DFT results

[PET-OMat-S (machine-learned potential)] InGaAsP [Pmn2_1, no. 31]: formation energy per atom = -0.29 eV atom⁻¹
[MACE-MPA-0 (machine-learned potential)] MnNi3Al2 [I4/mmm, no. 139], I4/mmm order with 56% unlike pairs: formation energy per atom = -0.48 eV atom⁻¹
[PBE] W2Co21B6 [Fm-3m, no. 225]: formation energy per atom = -0.22 eV atom⁻¹
[PBE] MnPd [C2/m, no. 12], at 12 GPa: average DOS within approximately ±0.4 eV of the Fermi level = 0.813 states/eV per atom, largest local spin magnetic moment μ_spin = 3.245 μB [experimental value: MnPd (CuAuI type, P4/mmm) at ambient pressure: ordered moment 4.4 μB (for Mn, 298 K, neutron diffraction)]
[vdW-DF2] layered LiCoO2 [R-3m], +3% biaxial strain in the (0001) plane: volume per atom = 9.2 Å^3/atom [experimental value: unstrained LiCoO2 (R-3m): volume 8.04 Å³/atom (298 K, diffraction)]
[r2SCAN] Os [P6_3/mmc, no. 194], +3% biaxial strain in the (11-20) plane: volume per atom = 14.7 Å^3/atom [experimental value: unstrained Os (P63/mmc): volume 13.99 Å³/atom (diffraction)]
[PBE] ScInN2 [P4/mmm, no. 123]: C33 = 280.5 GPa, C44 = 127.2 GPa
[PBE] KBiSn2O6 [Amm2, no. 38], +2% uniaxial strain along [010]: direction-averaged hole mass mh (harmonic mean) = 1.661 m0, strain energy per atom = 2.867 meV/atom, stress along the uniaxial loading direction (positive for tension) = 3.410 GPa
[PBE] Pd3Ni3Mn2N2 [P4mm], +1.6% uniaxial strain along [001], other dimensions held: mean nearest-neighbor separation = 2.114 angstrom, shortest N–neighbor distance in the first coordination shell = 1.853 angstrom, largest N–ligand distance in the first coordination shell = 2.239 angstrom
[PBE+D3] hcp Au, -0.8% biaxial strain in the (11-20) plane: average DOS within approximately ±0.2 eV of the Fermi level = 0.308 states/eV per atom, ⟨vF⟩ = 12.13 10⁵ m/s, average in-plane normal stress (+ tensile, − compressive) = 0.002 GPa
[PBEsol] InNbO4 [Cmmm], +2.4% biaxial strain in the (010) plane: volume per atom = 12.8 Å^3/atom [experimental value: unstrained InNbO4 (P2/c): volume 11.96 Å³/atom (diffraction)]
[GLLB-SC] YGa2AlN4 [Pm, no. 6], -2.4% biaxial strain in the (001) plane: calculated E_gap = 3.28 eV
[r2SCAN] Au3Ag2Sn [C2/m], -0.5% biaxial strain in the (001) plane: lattice parameter a = 8.954 angstrom, cell length b = 4.923 angstrom, c-axis length = 5.783 angstrom, ρ_calc = 13.90 g/cm3, mean nearest-neighbor separation = 2.862 angstrom, shortest Ag–neighbor distance in the first coordination shell = 2.858 angstrom
[PBEsol] Na3AsS4 [P-42_1c, no. 114], on the lattice of Na3AsSe4: electron effective mass = 0.73 m0
[optB88-vdW] NiSi2 [Fm-3m], +3% biaxial strain in the (110) plane, other dimensions held: average DOS within approximately ±0.2 eV of the Fermi level = 0.309 states/eV per atom, ⟨vF⟩ = 6.921 10⁵ m/s
[LDA] Fe3CoPt3Ni5 [Pmmm, no. 47]: average DOS within approximately ±0.4 eV of the Fermi level = 0.959 states/eV per atom, spin polarisation of the electronic states near the Fermi level = -48.23 %, largest local spin magnetic moment μ_spin = 2.877 μB
[r2SCAN] Hf2Sb2TeSe [P21/m], at 3 GPa: ρ_calc = 9.037 g/cm3, mean nearest-neighbor separation = 2.808 angstrom, mean distance between the hafnium site and the 9 closest atoms = 3.015 angstrom
[PBE] YInTe2Cl2, 2D sheet, +1.2% biaxial strain in its plane: mean nearest-neighbor separation = 2.688 angstrom, thickness excluding van der Waals radii = 3.484 angstrom, shortest Y–neighbor distance in the first coordination shell = 2.667 angstrom, largest Y–ligand distance in the first coordination shell = 3.183 angstrom
[PBE+U] Ca3CoGe2O8 [C2/c]: largest local spin magnetic moment μ_spin = 2.730 μB
[PBE] TaNbO5 [Pmm2], -1% uniaxial strain along [001]: volume per atom = 14.1 Å^3/atom
[PET-MAD-S 1.6 (machine-learned potential)] Li2MgGa [P6_3/mmc, no. 194] (remark: without LO-TO splitting): top zone-centre optical mode = 374 cm-1
[PBE+D3(BJ)] TaMoS4 [P-6m2, no. 187], at 6 GPa: average DOS within approximately ±0.2 eV of the Fermi level = 0.399 states/eV per atom
[LDA] Ni2AgSn [Fm-3m, no. 225]: C44 = 86.46 GPa, νH = 0.401
[PBEsol] HfZr3O8 [Amm2, no. 38], -2% biaxial strain in the (001) plane: volume per atom = 10.7 Å^3/atom